{"formula": "AlB5N6", "sg": "P3m1", "case": "biaxial ε_∥ = +2.25%, (0001) plane", "xc": "r2SCAN meta-GGA", "remark": "without LO-TO splitting", "top zone-centre optical mode [cm⁻¹]": 1256}
{"formula": "CuO", "sg": "P42/mmc", "case": "+4.5% biaxial strain in (100), no Poisson relaxation", "xc": "PET-MAD-S 1.6 (machine-learned potential)", "remark": "without LO-TO splitting", "top zone-centre optical mode [cm⁻¹]": 450, "measured": "unstrained CuO (monoclinic (tenorite), C2/c): highest zone-centre phonon 625 cm⁻¹ (powder, 300 K, Raman spectroscopy)"}
{"formula": "Ag2Zn2TeO6", "sg": "C2/m", "case": "at a pressure of 16 GPa", "xc": "r2SCAN meta-GGA", "remark": "without LO-TO splitting", "top zone-centre optical mode [cm⁻¹]": 678}
{"formula": "BaSnF4", "sg": "P4/mmm", "xc": "SevenNet-l3i5 (machine-learned potential)", "remark": "without LO-TO splitting", "top zone-centre optical mode [cm⁻¹]": 304, "measured": "BaSnF4 (P4/nmm): highest zone-centre phonon 467 cm⁻¹ (powder, Raman at ambient pressure)"}
{"formula": "FeIr2Cd3", "sg": "P4/mmm", "xc": "MACE-MPA-0 (machine-learned potential)", "remark": "not the ground state; without LO-TO splitting", "top zone-centre optical mode [cm⁻¹]": 190}
{"formula": "BaPt2Au4", "sg": "I4/mmm", "xc": "HSE03", "remark": "without LO-TO splitting", "top zone-centre optical mode [cm⁻¹]": 153}
{"formula": "Sb4Se3", "sg": "R-3m", "case": "at a pressure of 2 GPa", "xc": "rVV10", "remark": "without LO-TO splitting", "top zone-centre optical mode [cm⁻¹]": 185}
{"formula": "In3Al2As3P2", "sg": "R3m", "xc": "r2SCAN meta-GGA", "remark": "without LO-TO splitting", "top zone-centre optical mode [cm⁻¹]": 427}
{"formula": "BaNiRhP2", "sg": "I-4m2", "xc": "DFT (PBEsol)", "remark": "without LO-TO splitting", "top zone-centre optical mode [cm⁻¹]": 368}
{"formula": "HgZn4Se3Te2", "sg": "Imm2", "xc": "r2SCAN meta-GGA", "remark": "without LO-TO splitting", "top zone-centre optical mode [cm⁻¹]": 216}
{"formula": "WMoSe4", "sg": "Cm", "case": "at a pressure of 4 GPa", "xc": "rVV10", "remark": "without LO-TO splitting", "top zone-centre optical mode [cm⁻¹]": 325}
{"formula": "Cd5MgSe3Te3", "sg": "P3m1", "xc": "r2SCAN meta-GGA", "remark": "without LO-TO splitting", "top zone-centre optical mode [cm⁻¹]": 303}